First-principles data

Within DFT (PBEsol), PdAu5 (#12) is found to have a density of states within about 0.2 eV of the Fermi energy of 0.333 states/eV per atom.
Cd2HgZn2Te5 (R3m) (R3m order with 10% unlike pairs) was studied in r2SCAN meta-GGA, where its cell volume per atom equals 32.6 Å³ per atom.
Ce2Rh3Al (#166) was studied in r2SCAN meta-GGA, where its density of states within about 0.2 eV of the Fermi energy equals 1.277 states/eV per atom and its isotropic Poisson ratio (VRH) equals 0.365.
Within HSE06 hybrid DFT, Ti2NbVO8 (#10) (+1% biaxial strain in the (001) plane) is found to have a maximum atom-resolved spin moment of 1.819 μB.
Within vdW-DF-cx, MoP2 (#36) (+1.5% uniaxial strain along [100]) is found to have a density of states within about 0.2 eV of the Fermi energy of 0.181 states/eV per atom.
Within DFT (PBEsol), U2PN2 (#139) is found to have a density of states within about 0.2 eV of the Fermi energy of 1.506 states/eV per atom, a spin polarization ratio near the Fermi energy of 73.72 %, a C11 of 289.2 GPa, a C12 of 71.45 GPa, a C13 of 35.86 GPa and a C33 of 82.11 GPa.
C2Cl2FNS (#19) was studied in rVV10, where its cell volume per atom equals 19.3 Å³ per atom. In the lab, it shows a volume of 20.56 Å³/atom (193 K, diffraction).
Within HLE17, C8H2I4O4 (#12) (at 4.5 GPa) is found to have a calculated direct band gap of 2.174 eV.
GdOH (#166) (+1.5% biaxial strain in the (0001) plane) was studied in mTASK, where its maximum atom-resolved spin moment equals 6.777 μB.
Within LDA (VWN), TiVSn2S8 (#164) is found to have a total magnetic moment per atom of 0.08 μB/atom.
Within DFT (PBEsol), MgZn5S6 (#156) is found to have an a-axis length of 3.818 Å, a cell parameter along the c axis of 18.77 Å, a density of 3.808 g/cm3 and a mean nearest-neighbour (NN) spacing of 2.328 Å.
Within DFT (PBEsol), CaCuAuSn2 (#13) is found to have a formation energy of -0.43 eV per atom.
Li3NbO4 (P2/c) was studied in HSE06 hybrid DFT, where its cell volume per atom equals 9.3 Å³ per atom. In experiments on Li3NbO4 (C2/m), the volume is 9.48 Å³/atom (300 K, diffraction).
Y2Pd3ZnSi4 (P-4m2) was studied in DFT (PBEsol), where its cell volume per atom equals 16.7 Å³ per atom.
Within HSE06 hybrid DFT, W2MoSiC4 (#156) (P3m1 order with 30% unlike pairs) is found to have a density of states within about 0.4 eV of the Fermi energy of 0.393 states/eV per atom.
Within r²SCAN+rVV10, ordered Mo0.5W0.5Co2Ni (#65) (+1.2% biaxial strain in the (010) plane) is found to have a cell volume per atom of 11.4 Å³ per atom.
ordered LaScHf0.5Zr0.5Pt2 (#21) was studied in rev-vdW-DF2, where its formation energy equals -0.97 eV per atom.
Within HSE06 hybrid DFT, PbHg2Te3 (#164) (at 3 GPa) is found to have a calculated energy gap of 0.00 eV.
Within PET-OMAD-S (machine-learned potential), ordered In0.5Ga0.5P0.25Sb0.75 (#160) (remark: without LO-TO splitting) is found to have a top zone-centre optical mode of 329 cm^-1.
Within HSE06+D3, NOCl (#62) (at 1 GPa) is found to have a maximum first-shell bond length around oxygen of 1.113 Å and a dilatation ΔV/V of -7.693 %.
Within MVS, Sr3WO6 (C2/m) is found to have a harmonic mean of the directional hole effective masses of 2.569 m0.
Within mTASK, AgInS2O8 (#12) is found to have a threshold energy for strong absorption (10 per micrometer) of 6.983 eV, a spectral reflectance at 589 nm of 4.844 %, a refractive index at a wavelength of 589 nm of 1.564, an Im(ñ) at 589 nm of 0.000, a refractive index at a wavelength of 193 nm of 1.714 and an Im(ñ) at 193 nm of 0.021.
Within r2SCAN meta-GGA, Zr2TiCo3Cu6 (#69) (+0.8% biaxial strain in the (001) plane) is found to have a maximum first-shell bond length around titanium of 2.711 Å and a relative change in the (001) interplanar spacing of -0.867 %.
Within MACE-MPA-0 (machine-learned potential), CdZn3Se2Te2 (R3m) is found to have a shear modulus (VRH average) of 19.09 GPa, a polycrystalline Young's modulus (Hill) of 50.29 GPa, a C11 of 76.35 GPa, a C12 of 32.85 GPa, a C13 of 27.45 GPa and a C33 of 84.33 GPa.
Na2VS2F (C2/m) (+1.12% shear strain between [010] and [100]) was studied in DFT (PBEsol), where its mean nearest-neighbour (NN) spacing equals 2.369 Å, its shortest V–neighbor distance in the first coordination shell equals 2.393 Å and its maximum first-shell bond length around vanadium equals 2.409 Å.
Within DFT-LDA, Fe3Zn (#71) is found to have a density of states within about 0.2 eV of the Fermi energy of 0.899 states/eV per atom, an avg. Fermi velocity v_F of 2.320 10⁵ m/s, a spin polarization ratio near the Fermi energy of 5.14 % and a maximum atom-resolved spin moment of 2.095 μB.
Within r2SCAN meta-GGA, ordered Al0.6In0.4N (#71) (on the lattice of Sc3In2N5) (remark: without LO-TO splitting) is found to have a top zone-centre optical mode of 622 cm^-1.
Within DFT (PBEsol), BaNi2O3 (#65) is found to have a density of 5.895 g/cm3, a mean nearest-neighbour (NN) spacing of 1.994 Å, an a-axis length of 3.733 Å, a length of lattice vector b of 11.51 Å, a cell parameter along the c axis of 3.969 Å and an average distance from the Ni site to its 4 nearest neighbors of 1.863 Å.
Within HSEsol, AuCuO (P21/m) (+0.5% biaxial strain in the (100) plane) is found to have a calculated direct band gap of 1.452 eV.
Within HSE06 hybrid DFT, Li2CdSn (#216) is found to have a calculated energy gap of 0.00 eV.
CuHS (#39) was studied in rSCAN, where its electron band mass equals 0.25 m0.
Within r²SCAN+rVV10, Ca2IrGaO6 (#12) is found to have a total magnetic moment per atom of 0.20 μB/atom.